Simulation summary

Compound	Space group	System	experimental value	Functional	Volume [Å³/atom]
cubic rubidium aluminate	Fd$\bar{3}$m	+0.8% biaxial strain in the (111) plane	unstrained RbAlO2 (Fd-3m): volume 15.47 Å³/atom (diffraction)	PET-OMAD-S (machine-learned potential)	16.5